compound & symmetry & case & functional & remark & cell volume per atom [Å³/atom] & experimental value \\
\hline
LaAlSeS & Pm, #6 & - & PET-MAD-S 1.6+D3(BJ) (machine-learned potential) & - & 23.0 & - \\
4H-SnS2 & P63mc, #186 & - & DFT (LDA) & - & 21.5 & - \\
Fr2MgZnI6 & P-3m1, #164 & - & hybrid DFT (HSE06) & - & 42.8 & - \\
Ca2LaBiO6 & R-3, #148 & - & hybrid DFT (HSE06) & - & 15.3 & - \\
YInGa2N4 & I-4, #82 & under biaxial strain of -1.2% in the (001) plane & PET-OMat-S (machine-learned potential) & - & 14.2 & - \\
La3CuN & P4/mmm, #123 & - & DFT (r2SCAN) & - & 23.6 & - \\
Ba4MgZn3Ge4 & I-42m, #121 & - & DFT-PBEsol & - & 25.9 & - \\
BaRuAsO6 & P312, #149 & - & DFT-PBEsol & not the ground state & 14.2 & - \\
ZnSnP2 & P-4m2, #115 & 8 GPa & DFT-PBEsol & - & 20.4 & - \\
NaAlPb2O6 & R3, #146 & - & DFT-PBEsol & - & 12.3 & - \\
Sr2Ni2In3Sn3 & C2, #5 & - & HSEsol & - & 23.5 & - \\
NaCdAsO4 & I-4, #82 & - & r²SCAN+D4 & - & 16.1 & NaCdAsO4 (Pnma): volume 13.66 Å³/atom (293 K, diffraction) \\
Ag2HgGeSe4 & I-4, #82 & - & DFT (r2SCAN) & - & 26.6 & - \\
Ni3AgN & Pm-3m, #221 & under biaxial strain of -1.5% in the (001) plane & DFT (r2SCAN) & - & 10.7 & - \\
Al2NP & Pmc21 & at 12 GPa & WC & - & 13.6 & - \\
Ga3AlAs4 & Cm & - & DFT-PBEsol & - & 23.1 & - \\